Compound; Space group; measured; Method; Volume [Å³/atom]
NbO(PO4); P4/n; volume 11.97 Å³/atom (298 K, diffraction); r2SCAN; 12.1